Computed values

## tetragonal SrTi₂Ir₃ (P4/mmm)
DFT (PBEsol) results
cell volume per atom: 17 Å^3/atom

## tetragonal Li₂SrSiO₄ (I4̄2m)
MS2 results
cell volume per atom: 11 Å^3/atom

## wurtzite BeO (P63mc)
hybrid DFT (HSE06) results
theoretical lowest direct bandgap: 9.533 eV
experiment: band gap = 10.63 eV (wurtzite, 77 K, direct)

## cubic TaHfWMo (F4̄3m)
DFT (r2SCAN) results
B_0: 212 GPa

## tetragonal Mg₃BN₃ (P4/mmm), +0.8% biaxial strain in the (001) plane
MACE-MPA-0 (machine-learned potential) results
cell volume per atom: 11 Å^3/atom
experiment: unstrained Mg3BN3 (P63/mmc): volume = 12.46 Å³/atom (diffraction)

## HfV3N2 (Amm2)
r2SCAN+rVV10 results
density of states N(E) averaged over approximately E_F ± 0.2 eV: 0.829 states/eV per atom

## tetragonal TaNb₂Au₃ (P4/mmm)
SG4 results
density of states N(E) averaged over approximately E_F ± 0.2 eV: 0.794 states/eV per atom

## B31 NiSi, +1.5% uniaxial strain along [010]
DFT (PBEsol) results
cell volume per atom: 12 Å^3/atom
experiment: unstrained NiSi (Pnma): volume = 12.10 Å³/atom (diffraction)

## monoclinic La₄N₂S₃ (C2/c), +3% uniaxial strain along [010], other dimensions held
hybrid DFT (HSE06) results
theoretical band-gap energy: 2.6 eV

## tetragonal ZnMoO₄ (I4₁/a), at 8 GPa
TM results
cell volume per atom: 10 Å^3/atom
experiment: ZnMoO4 (P-1) at ambient pressure: volume = 14.27 Å³/atom (diffraction)

## tetragonal Ba₂SeH₂ (I4/mmm)
DFT (r2SCAN) results
cell volume per atom: 24 Å^3/atom

## trigonal Ge₃Sn (P3m1)
SCAN results
theoretical band-gap energy: 0.0 eV